First-principles data

compound; symmetry; case; method; result; experiment
Cs2Hg2ZnSnSb4; C222, orthorhombic; temperature: 300; DFT (r2SCAN); phonon thermal conductivity along the c axis at 300 K from r2SCAN Boltzmann transport calculations 0.36 W/m·K; -
Cs8AuTl6In5; R-3c; element: Au; r2SCAN+rVV10, harmonic; "lowest Γ-point optical phonon frequency (r2SCAN, negative if imaginary) 18 cm^-1; ω_max(Γ) (r2SCAN, no LO-TO splitting) 141 cm^-1; largest-magnitude imaginary frequency in the r2SCAN phonon spectrum (shown as negative, 0 if none) 0 cm^-1; phonon cutoff frequency from r2SCAN 141 cm^-1; ⟨ωph⟩ (r2SCAN) 59 cm^-1; first phonon band gap edge ratio from r2SCAN (upper/lower, 1 when there is no gap) 1.12"; -
Ruddlesden–Popper Sr3V2O7; I4/mmm, tetragonal; -; r2SCAN+U with the gap of HSE06, with independent particles; "imaginary part of the film's refractive index at 365 nm 0.00; film refractive index at 365 nm 2.45"; -
TiTaO4; P2_1/c, monoclinic; -; r2SCAN+U, Reuss's bound at 300 K; Reuss-averaged bulk modulus at 300 K from r2SCAN with a Hubbard U correction 220.5 GPa; -
Cu4Ge2HI4Cl; P-3m1, trigonal; -; HSE06+D3; theoretical energy gap 1.45 eV; -
SrTi3N4; R-3m, rhombohedral; -; DFT (r2SCAN); "lowest plasma energy Ep over electric-field directions 3.79 eV; second-highest principal plasma energy divided by the highest 1; α_sol (flat surface) 49 %; visible light transmittance of a film 200 nm thick 2 %; localized surface plasmon resonance quality factor −ε1/ε2 at 555 nm 0.00; reflectivity at 555 nm 17 %"; -
Mg2PbN; Cmcm; -; DFT (r2SCAN); "√⟨v_F²⟩ 9.50 10⁵ m/s; intraband plasma frequency for a-axis polarisation 5.73 eV; ωp (E ∥ b) 1.26 eV; c-axis plasma energy ħω_p 5.67 eV"; -
LiCa2C12As; P-3m1, trigonal; -; DFT (PBEsol); square-wire resistivity ρ (w = 8 nm, T = 300 K) 15.6 μΩ cm; -
TiOsP; P-62m, hexagonal; -; r2SCAN+rVV10; volume per atom 13.7 Å³ per atom; -
PrRu4B4; P4_2/n, tetragonal; (3 1 0) slab; DFT-LDA; surface formation energy 2.56 J/m²; -
beta-InSe; P63/mmc; -; HSE06+D3; "theoretical lowest direct bandgap 1.21 eV; ρ 5.69 g/cc; ΔE vs. competing phases 9 meV per atom"; band gap = 1.34 eV (as the energy of the lowest free exciton, at 17 K, by optical absorption, on a single crystal), density = 5.55 g/cm³ (hexagonal)
Ta(AsO3)(TeO3); P2_1, monoclinic; -; DFT (r2SCAN); high-frequency dielectric constant ε∞ (r2SCAN) 4.48; -